DFT results

| Formula | Symmetry | Case | Theory | Remark | Result | measured |
|---|---|---|---|---|---|---|
| WRu4Al3 | I4/mmm | - | OFR2 | - | density of electronic states g(E) within roughly 0.4 eV on either side of the Fermi level 0.376 states/eV per atom | - |
| In3AlGaP5 | Pm | - | DFT-PBEsol | - | CBM effective mass 0.11 m0 | - |
| ordered Hg0.6Zn0.4Te | Imm2 | (010) facet, thickness t = 11.2 Å | DFT-r2SCAN | - | surface energy γ 0.17 J m⁻² | - |
| Cs2U2O6BrCl | Pm | - | MACE-MPA-0 (machine-learned potential) | - | isotropic aggregate VS 1.337 km/s; Debye temperature from elastic wave velocities 152.5 K | - |
| BiMnNa | P4/nmm | point defect As_Bi, 1-in-8 replacement | PBEsol+DMFT | - | largest local d moment surviving at long times in the paramagnet 4.635 Bohr magnetons; highest instantaneous on-site magnetic moment of the d electrons 4.676 Bohr magnetons | - |
| Ga5ScZn | P4/mmm | neutral point defect v_Zn, 28-site supercell, all Δμ = 0 relative to the elemental phases | r²SCAN+SOC | doubtful: it includes the strain energy of another functional's geometry | defect formation enthalpy ΔHf -0.47 eV | - |
| NaSSeY | R3m | - | DFT (LDA) | - | CBM effective mass 0.52 m0 | - |
| Cu2H3KO10Se2 | C2/m | neutral point defect v_H (2-fold site), supercell size: 36 atoms | r²SCAN+D3(BJ) | - | calculated maximum gap around the Fermi energy 1.278 eV; calculated energy gap between occupied and unoccupied states 0.000 eV | - |
| ordered ScP0.5As0.5 | P4/mmm | - | DFT-PBEsol | - | density of electronic states g(E) within roughly 0.4 eV on either side of the Fermi level 0.146 states/eV per atom | - |
| CuIn2Nb | P4/mmm | - | DFT-PBEsol | - | density of electronic states g(E) within roughly 0.4 eV on either side of the Fermi level 0.318 states/eV per atom | - |
| Al2Ga3N4P | Cm | neutral point defect P_Ga (site 3 of 3), 30-site supercell, all Δμ = 0 relative to the elemental phases | DFT-PBEsol | - | defect formation enthalpy ΔHf 2.44 eV | - |
| SrGaAlS4 | P4/nbm | (101) surface, 9.2 Å film | PBEsol+D3(BJ) | - | EA 3.54 eV | - |
| RbBS3 | P21/c | (001) surface, 11.2 Å film | DFT-HSE06 | - | IP 5.44 eV | - |
| CaIrO3 | Cmcm | Sb substituting for Ir, 1 in 6 | optB88-vdW | doubtful: it includes the strain energy of another functional's geometry | ΔE_sub -0.51 eV | - |
| HgSe | Cmc2_1 | - | DFT-PBEsol | - | a-axis lattice constant 4.341 Å; b 7.505 Å; c 7.088 Å; calculated density 8.041 g/cm³; mean nearest-neighbour (NN) spacing 2.653 Å; mean nearest-neighbour (NN) distance of selenium for a coordination number of 4 2.657 Å | HgSe (tiemannite, F-43m): density 8.39 g/cm³ |
| BaPdSn | P2_13 | - | HISS | - | calculated band gap 0.00 eV | - |
| CaIrO3-type GeMgO3 | - | point defect Ni_Ge, 1-in-6 replacement | SOGGA11 | doubtful | calculated maximum gap around the Fermi energy 1.817 eV | undoped GeMgO3 (Pbca): optical gap 5.68 eV (polycrystal, 295 K, diffuse reflectance) |
| MgPd3Sc2 | P-3m1 | (10-10) facet, thickness t = 11.9 Å | vdW-DF3-opt1 | doubtful: it includes the strain energy of another functional's geometry | surface energy γ 1.53 J m⁻² | - |
| CHf4N5Zr2 | C2/m | point defect P_N (site 2 of 3), 1-in-15 replacement | DFT (LDA) | doubtful: it includes the strain energy of another functional's geometry | ΔE_sub 4.35 eV | - |
| CdMg3O6Zn2 | Cm | - | DFT-PBEsol | - | formation enthalpy -2.01 eV per atom | - |
| Fe2Si4Zr3 | C2/m | point defect Ti_Zr (13-fold site), 1-in-9 replacement | DFT-PBEsol | - | density of electronic states g(E) within roughly 0.4 eV on either side of the Fermi level 0.582 states/eV per atom | - |
| InMg4Pd3 | P4/mmm | point defect Ag_Mg, 1-in-16 replacement | DFT-PBEsol | - | ΔE_sub 0.59 eV | - |
| HfS6VZr | R3 | neutral point defect Va_Zr, 36-site supercell, all Δμ = 0 relative to the elemental phases | PET-OMat-S (machine-learned potential) | doubtful: it includes the strain energy of another functional's geometry | defect formation enthalpy ΔHf 6.08 eV | - |
| Mo2Se8VW | Pmm2 | neutral point defect Va_Se (next to 1 Mo and 2 V), supercell size: 24 atoms | PBEsol+DMFT | - | largest local d moment surviving at long times in the paramagnet 0.791 Bohr magnetons; highest instantaneous on-site magnetic moment of the d electrons 1.999 Bohr magnetons | - |
| Al3GeMg3PdSn | P-6 | - | DFT-PBEsol | - | density of electronic states g(E) within roughly 0.4 eV on either side of the Fermi level 0.252 states/eV per atom; highest zone-center phonon frequency of the computed cell 310.0 cm⁻¹; ΔH_mix relative to Mg3PdAl3Ge2 (P-62m) and Mg3PdAl3Sn2 (P-62m) 7.038 meV per atom | - |
| NiPdSe4Sr2 | C2/m | - | DFT-r2SCAN | - | volume 25.4 Å3/atom | - |
| Cd3Hg2MgS6 | Cm | point defect Al_Hg (site 1 of 2), 1-in-6 replacement | DFT-HSE06 | doubtful: it includes the strain energy of another functional's geometry | ΔE_sub -1.31 eV | - |
| Al3Cr | P6_3/mmc | (0001) facet, thickness t = 6.8 Å | DFT-r2SCAN | doubtful | surface energy γ 1.10 J m⁻² | - |
| CoPt3 | P4/mmm | - | DFT-PBEsol | without LO-TO splitting | highest optical phonon frequency at Γ 254 cm⁻¹ | - |
| GaIn2SSe2 | P3m1 | point defect P_Se (site 2 of 4), 1-in-16 replacement | r²SCAN+D3(BJ) | - | a-axis lattice constant 3.892 Å; c 24.36 Å; avg. dopant–NN distance (3 neighbors) 2.479 Å; atomic volume change ΔΩ/Ω0 -0.535 % | - |
| RhRuTiZn | P4mm | - | DFT-PBEsol | - | volume 13.7 Å3/atom | - |
| TiAl | I41/amd | neutral Al vacancy, 36-atom cell, Ti-rich | MACE-MPA-0 (machine-learned potential) | - | defect formation enthalpy ΔHf 1.91 eV | - |